Ni by LDA -> incompressibility 254 GPa [experiment: bulk modulus 177.3 GPa (fcc)]
MnSe (space group P6_3/mmc, hexagonal), at 8 GPa by r2SCAN (remark: not the ground state; doubtful) -> average volume per atom 18.7 Å³ per atom [experiment: MnSe (P63mc) at ambient pressure: volume 24.70 Å³/atom (diffraction)]
hcp Cu by r2SCAN -> electronic density of states near the Fermi level (within about 0.2 eV) 0.307 states/eV per atom
GeSi2N4 (space group P2_1/m, monoclinic), +0.8% uniaxial strain parallel to [010] by GFN1-xTB (tight binding) -> strain-induced change in total energy 0.657 meV per atom, uniaxial normal stress (compression negative) 2.361 GPa
InGaAl6N8 (space group Pm, monoclinic), +2.4% strain along [010], no Poisson relaxation by PET-MAD-S 1.6 (machine-learned potential) -> strain-induced change in total energy 6.804 meV per atom, uniaxial normal stress (compression negative) 8.074 GPa
WMoC (space group Pna21) by PBE -> average volume per atom 12.5 Å³ per atom
VMnN (space group I4_1md, tetragonal), +4.5% uniaxial strain parallel to [100] by CHGNet 0.3.0 (machine-learned potential) -> average volume per atom 10.5 Å³ per atom
Ba2HfZrO6 (space group P4/mmm, tetragonal) by HSE06@PBE -> computed energy band gap 5.19 eV
phoenicochroite (CrPb2O5), +0.8% uniaxial strain parallel to [100] by r2SCAN (remark: without LO-TO splitting) -> top zone-centre optical mode 906 cm-1
MgHfTa2O8 (space group C2), +0.5% uniaxial strain along [001] by PBE -> computed energy band gap 3.83 eV
GeC2O6 (space group C222, orthorhombic) by PBEsol -> computed energy band gap 4.28 eV
InGaO3 (space group R-3), -2.4% uniaxial strain along [1-100] by PBE -> strain-induced change in total energy 4.648 meV per atom
TaNbCN (space group Pmm2, orthorhombic) by PBE -> formation energy -0.72 eV per atom
sudburyite (PdSb) (space group P6_3/mmc, hexagonal), +4.5% (10-10) biaxial strain, out-of-plane dimension fixed by MACE-MPA-0 (machine-learned potential) (remark: without LO-TO splitting) -> top zone-centre optical mode 133 cm-1
In2AlSb2As (space group P3m1, trigonal) by PBEsol -> a 4.418 Å, c lattice constant 10.78 Å, ρ 5.241 g cm⁻³, mean NN distance 2.634 Å, shortest Sb–neighbor distance in the first coordination shell 2.686 Å, maximum distance from Sb to its first-shell neighbors 2.808 Å
Rb2MoO4 (space group C2/m, monoclinic) by PBEsol -> shortest Rb–neighbor distance in the first coordination shell 2.804 Å, maximum distance from Rb to its first-shell neighbors 3.274 Å
BiSb3Se2Te4, isolated sheet, uniaxially strained by +0.5% along a shortest lattice vector by PBEsol -> ionisation energy 5.10 eV
Ga3As2Sb (space group Cm, monoclinic) by PBE0@PBE -> computed energy band gap 1.43 eV
Mg6CuS7 (space group R-3m, rhombohedral) by PBE -> total magnetic moment per atom 0.06 μB per atom
ZrTiNb2N4 (space group C2/m, monoclinic), +1% uniaxial strain parallel to [100] by PBE -> electronic density of states near the Fermi level (within about 0.2 eV) 0.357 states/eV per atom, strain-induced change in total energy 1.098 meV per atom, uniaxial normal stress (compression negative) 3.208 GPa
Si3Ge5 (space group P-43m, cubic), biaxially strained by +0.5% in the (001) plane by CHGNet 0.3.0 (machine-learned potential) -> average volume per atom 22.6 Å³ per atom
Re2S3Se, isolated sheet, lattice parameters set to W2S3Se values by revPBE -> electronic density of states near the Fermi level (within about 0.2 eV) 0.356 states/eV per atom
NiZnO2 (space group P-4m2, tetragonal) by MACE-MPA-0 (machine-learned potential) (remark: not the ground state; doubtful: it relaxed to a cell whose proportions differ from the given one's by over 8%) -> average volume per atom 12.2 Å³ per atom
Si3C2Ge (space group P3m1, trigonal), at 10 GPa by PBEsol -> ΔV/V -6.162 %